{"formula": "monoclinic La₂ScInO₆", "sg": "P2₁/c, No. 14", "xc": "PBEsol", "bulk modulus [GPa]": 161}
{"formula": "tetragonal PbSnTe₂ (110)", "sg": "P4/mmm, No. 123", "case": "12.7 Å thick", "xc": "r²SCAN", "electron affinity [eV]": 3.48}
{"formula": "B2 PdAl", "sg": "Pm-3m", "case": "(110) surface, 8.6 Å film", "xc": "PBEsol", "work function [eV]": 4.80}
{"formula": "In2Sb2Te5Se", "case": "sheet", "xc": "PBEsol", "remark": "doubtful", "ionization energy [eV]": 4.85}
{"formula": "monoclinic Al₄SnO₈", "sg": "C2/m, No. 12", "case": "N_{O} (next to 4 Al), sublattice concentration 1/24", "xc": "PBEsol", "net spin moment of the cell [μB]": 1, "largest spin moment on one atom [μB]": 0.439}
{"formula": "TiPtSe₃Te", "case": "I_{Te} in a sheet, sublattice concentration 1/6", "xc": "PBE", "remark": "doubtful: it includes the strain energy of another functional's geometry", "substitution energy [eV]": -0.04}
{"formula": "monoclinic Sc₅AlN₆", "sg": "C2/m, No. 12", "case": "Mn_{Sc} (site 1 of 3), sublattice concentration 1/15", "xc": "vdW-DF", "remark": "doubtful: the moment doesn't fit the electron count, so bands are partly filled on this k-mesh", "net spin moment of the cell [μB]": 2.303, "largest spin moment on one atom [μB]": 2.342}
{"formula": "stishovite (SiO₂)", "case": "(110) face, 11.9 Å thick", "measured": "SiO2 (amorphous): electron affinity 0.9 eV (300 K, approximate)", "xc": "HSE06@PBE", "electron affinity [eV]": 3.25}
{"formula": "zinc-blende GaAs", "sg": "F-43m", "case": "(110) surface, 16.3 Å film", "measured": "surface energy 0.86 J/m² (zinc-blende, (110) face)", "xc": "PET-MAD-S 1.6 (machine-learned potential)", "surface energy [J/m2]": 0.67}
{"formula": "rhombohedral HfSiC₂", "sg": "R3m, No. 160", "xc": "PBE0@PBE", "calculated band gap [eV]": 2.73}
{"formula": "monoclinic Cu₂SnS₃ (010)", "case": "5.7 Å thick", "xc": "SCAN", "remark": "doubtful: the gap is so narrow that the bands may be crossed or inverted", "calculated smallest direct gap [eV]": 0.477}
{"formula": "red lead (Pb₃O₄)", "case": "V_{O}⁰ (site 2 of 2), 28-atom simulation cell", "xc": "PBEsol", "mean outward shift of the defect site's first shell of neighbours [Å]": 0.117, "largest shift of a host atom [Å]": 0.738}
{"formula": "rock-salt TaC", "sg": "Fm-3m", "case": "(110) surface, 14.3 Å film", "xc": "PBEsol", "calculated band gap [eV]": 0.00}
{"formula": "rhombohedral GaTaC₂ (11-20)", "sg": "R3m, No. 160", "case": "3.4 Å thick", "xc": "PBEsol", "ionization energy [eV]": 4.23}
{"formula": "ilmenite-type NaNbO3", "sg": "R-3", "case": "neutral O interstitial, 40-atom cell", "xc": "PBEsol", "largest shift of a host atom [Å]": 0.936}
{"formula": "rock-salt InP (001)", "sg": "Fm-3m, No. 225", "case": "5.5 Å thick", "measured": "bulk InP (zincblende, F-43m): band gap 1.42 eV", "xc": "PBE", "calculated band gap [eV]": 0.00}
{"formula": "trigonal SnGe", "sg": "P3m1, No. 156", "case": "In_{Sn} (site 2 of 4), 6.25% In doping, +1% biaxial strain in the (0001) plane", "xc": "HSE06", "calculated gap between filled and empty levels [eV]": 0.000}
{"formula": "monoclinic Sn₂Ge₂SSe₃", "sg": "Pm, No. 6", "case": "V_{Se}⁰ (site 3 of 6), 32-atom simulation cell", "xc": "LDA", "calculated gap between filled and empty levels [eV]": 0.192}
{"formula": "orthorhombic SnSi₃ (010)", "sg": "Fmm2, No. 42", "case": "slab thickness 14.4 Å, H-passivated", "xc": "PBEsol", "electron affinity [eV]": 3.94}
{"formula": "2H-AlN (10-10)", "case": "13.5 Å thick", "xc": "SevenNet-0 (machine-learned potential)", "surface energy [J/m2]": 2.08}
{"formula": "MgMnO₃ ilmenite", "case": "V_{Mg}⁰, relative to the pure elements, supercell of 40 atoms", "xc": "PBEsol", "formation energy [eV]": 7.07}
{"formula": "monoclinic NaScZn₄N₄", "sg": "P2/m, No. 10", "xc": "PBEsol", "mean electron effective mass [m_e]": 0.14}
{"formula": "trigonal Cd₂SSe", "sg": "P3m1, No. 156", "case": "Te_{Se} (site 1 of 3), sublattice concentration 1/9", "xc": "PBEsol", "substitution energy [eV]": 0.56}
{"formula": "monoclinic TiSiN₂O", "sg": "Cc, No. 9", "xc": "optB86b-vdW", "formation energy [eV/atom]": -1.81}